{"formula": "Ti2CSb", "sg": "P6_3/mmc", "xc": "PET-OMat-S (machine-learned potential)", "lowest Γ-point phonon frequency excluding acoustic modes (imaginary reported as negative) [cm-1]": 79.81}
{"formula": "CdGeBr4", "sg": "C2/m", "xc": "r2SCAN+rVV10", "remark": "without LO-TO splitting", "highest phonon wavenumber at q = 0 (without LO–TO splitting) [cm-1]": 186}
{"formula": "PbGeSi4N8", "sg": "I-4", "case": "[100]–[001] shear strain: +1.5%", "xc": "DFT (r2SCAN)", "remark": "doubtful", "hole effective mass (harmonic mean over directions) [m0]": 1.456}
{"formula": "Ag4AlGa", "sg": "Pmc21", "xc": "vdW-DF2", "remark": "doubtful: it includes the strain energy of another functional's geometry", "E_f [eV/atom]": 0.11}
{"formula": "MoRuCoSi3", "sg": "Pmm2", "xc": "vdW-DF-cx", "remark": "doubtful: it includes the strain energy of another functional's geometry", "E_f [eV/atom]": -0.30}
{"formula": "α-NiS", "sg": "P63/mmc", "xc": "rSCAN", "electronic DOS in a window of about ±0.2 eV centered on the Fermi energy [states/eV per atom]": 0.629}
{"formula": "VCrP8 (vanadium chromium phosphide)", "sg": "C2", "xc": "DFT-PBEsol", "electronic DOS in a window of about ±0.2 eV centered on the Fermi energy [states/eV per atom]": 0.318}
{"formula": "ordered LaAs0.8Sb0.2", "sg": "R-3m", "xc": "SevenNet-l3i5 (machine-learned potential)", "compression modulus [GPa]": 62}
{"formula": "Sc-Cr-Au compound Sc2CrAu9", "sg": "P4/mmm", "xc": "AM05", "total magnetic moment per atom [μB per atom]": 0.39}
{"formula": "Na3Mn2BiO6 (sodium manganese bismuth oxide)", "sg": "C2/m", "case": "at p = 10 GPa", "xc": "hybrid DFT (HSE06)", "unit-cell edge length a [Å]": 5.612, "b [Å]": 9.159, "c-axis lattice parameter [Å]": 5.631, "ρ [g/cm³]": 5.965, "nearest-neighbor distance averaged over all atoms [Å]": 2.032, "distance from sodium to the closest atom in its first coordination shell [Å]": 2.186}
{"formula": "RbHgNO3Cl2", "sg": "P6_3/mmc", "xc": "optB88-vdW", "m_e* [m0]": 1.44}
{"formula": "ordered CdS0.5Se0.5", "sg": "P3m1", "xc": "PBEsol+SOC", "calculated E_g (direct) [eV]": 0.542}
{"formula": "Ti-Mo compound Ti4Mo3", "sg": "Cm", "case": "at p = 10 GPa", "xc": "DFT-PBEsol", "electronic DOS in a window of about ±0.2 eV centered on the Fermi energy [states/eV per atom]": 1.137}
{"formula": "Mn-Al-Sn compound Mn3Al2Sn", "sg": "Cmmm", "xc": "DFT (LDA)", "calculated band gap E_g [eV]": 0.00}
{"formula": "TiHfZrTaSe8", "sg": "Cm", "case": "at p = 2 GPa", "xc": "r2SCAN+rVV10", "electronic DOS in a window of about ±0.4 eV centered on the Fermi energy [states/eV per atom]": 0.327}
{"formula": "LuGaAl2O6 (lutetium gallium aluminum oxide)", "sg": "P4/mmm", "xc": "hybrid DFT (HSE06)", "remark": "doubtful: it includes the strain energy of another functional's geometry", "E_f [eV/atom]": -2.35}
{"formula": "InBPSb", "sg": "P2221", "xc": "hybrid DFT (HSE06)", "calculated band gap E_g [eV]": 0.00}
{"formula": "Ti2Cr2N3 (titanium chromium nitride)", "sg": "I4/mmm", "case": "[110]–[001] shear strain: +4.5%", "xc": "DFT (r2SCAN)", "nearest-neighbor distance averaged over all atoms [Å]": 1.987, "distance from chromium to the closest atom in its first coordination shell [Å]": 1.988, "longest Cr–neighbour distance in the first coordination sphere [Å]": 2.065}
{"formula": "BaPbTeO6", "sg": "P312", "xc": "MACE-MPA-0 (machine-learned potential)", "remark": "without LO-TO splitting", "highest phonon wavenumber at q = 0 (without LO–TO splitting) [cm-1]": 626}
{"formula": "HfSn2S2Se4", "sg": "Cm", "xc": "HSE06+D3", "calculated E_g (direct) [eV]": 1.705}
{"formula": "Ba2LaNbO6 (barium lanthanum niobium oxide)", "sg": "C2/m", "case": "[010]–[100] shear strain: +3%", "xc": "hybrid DFT (HSE06)", "calculated band gap E_g [eV]": 4.64}
{"formula": "Pr2HfN2S2", "sg": "I4/mmm", "xc": "MACE-MPA-0 (machine-learned potential)", "lowest Γ-point phonon frequency excluding acoustic modes (imaginary reported as negative) [cm-1]": 63.76}
{"formula": "ordered CdS0.25Te0.75", "sg": "P-43m", "xc": "hybrid DFT (HSE06)", "calculated band gap E_g [eV]": 1.41}
{"formula": "Ir-Pt compound IrPt8", "sg": "I4/mmm", "xc": "DFT-PBEsol", "E_f [eV/atom]": 0.04}
{"formula": "C22H19NOSe", "sg": "P1", "case": "at p = 1 GPa", "xc": "r2SCAN+D3(BJ)", "longest O–neighbour distance in the first coordination sphere [Å]": 1.225}
{"formula": "C18H14N2S4", "sg": "P2_1/c", "xc": "r2SCAN+D3(BJ)", "cell volume per atom [Å^3/atom]": 11.0, "measured": "volume = 11.28 Å³/atom (295 K, diffraction)"}
{"formula": "MnPd3Ni4", "sg": "I4/mmm", "xc": "hybrid DFT (HSE06)", "calculated band gap E_g [eV]": 0.00}
{"formula": "WV2S4Se2", "sg": "P-6m2", "case": "on the lattice of WTa2S4Se2", "xc": "mBEEF", "total magnetic moment per atom [μB per atom]": 0.23}
{"formula": "infinite-layer SrCuO2", "sg": "P4/mmm", "case": "under biaxial strain of -1.2% in the (100) plane", "xc": "vdW-DF", "cell volume per atom [Å^3/atom]": 14.1}
{"formula": "BaMoSe3", "sg": "Pm-3m", "xc": "rMS-RPBEl", "E_f [eV/atom]": -0.76}
{"formula": "Ca2CdSbBi", "sg": "Cmc2_1", "xc": "revM06", "calculated E_g (direct) [eV]": 1.935}
{"formula": "YZn2AlGa", "sg": "P2221", "xc": "DFT (r2SCAN)", "E_f [eV/atom]": -0.47}